DFT results

Calculations on AuInS2 [P4_2/m] with HSE06+D3 yield an average volume per atom of 27 Å^3/atom. Calculations on Yb4ZrN4 [R-3m] with r²SCAN yield an average volume per atom of 16 Å^3/atom. With r²SCAN+rVV10, we obtain for Na2PaI6 [Pnnm] an average volume per atom of 40 Å^3/atom. When AgCl (Fm-3m) is measured, the volume is 21.33 Å³/atom (diffraction). Calculations on TlI-type AgCl [Cmcm] with rev-vdW-DF2 yield an average volume per atom of 20 Å^3/atom. With r²SCAN, we obtain for Dy2Pt6Ga [C2/m] an average volume per atom of 18 Å^3/atom. With r²SCAN, we obtain for YSb(BF4)2F6 [C2221] an average volume per atom of 17 Å^3/atom. With r²SCAN+U, we obtain for W2SiO6 [Pnma] an average volume per atom of 12 Å^3/atom. With r²SCAN, we obtain for CaZn11 [I4_1/amd] an average volume per atom of 16 Å^3/atom. With r²SCAN, we obtain for InHf3S6 [P-31m] an average volume per atom of 27 Å^3/atom. With PBE0, we obtain for Li2CaO2 [P-3m1] an average volume per atom of 10 Å^3/atom. Calculations on Y3CuO6 [P-1] with r²SCAN+U yield an average volume per atom of 13 Å^3/atom. Calculations on Ca2TiSn(SO4)6 [R3] with r²SCANh yield an average volume per atom of 15 Å^3/atom. Calculations on Lu5Pd4Zr10N20 [C2/m] with r²SCAN yield an average volume per atom of 14 Å^3/atom. Calculations on Ti6PdZn [P4mm] with r²SCAN+rVV10 yield an average volume per atom of 16 Å^3/atom. With r²SCAN, we obtain for InBN2 [I-42d] an average volume per atom of 10 Å^3/atom. With r²SCAN, we obtain for HfTa2Co9 [R-3m] an average volume per atom of 12 Å^3/atom. With r²SCAN, we obtain for Ta2Co3Ge [P63/mmc] an average volume per atom of 13 Å^3/atom. Calculations on In5Zr8N11 [P-3m1] with r²SCAN yield an average volume per atom of 15 Å^3/atom. Calculations on KTi17Ta3C14O10 [P-3m1] with r²SCAN yield an average volume per atom of 12 Å^3/atom. Calculations on Na11TlRh6F36 [P3] with r²SCAN yield an average volume per atom of 13 Å^3/atom. With r²SCAN+rVV10, we obtain for Zn3BeTe4 [I-42m] an average volume per atom of 27 Å^3/atom. With r²SCAN+rVV10, we obtain for Ba7Cu2Bi [P4bm] an average volume per atom of 45 Å^3/atom. Calculations on HfVO5 [P2/c] with r²SCAN+U yield an average volume per atom of 14 Å^3/atom. Calculations on Sr2La2O5 [Cmce] with HSE yield an average volume per atom of 16 Å^3/atom.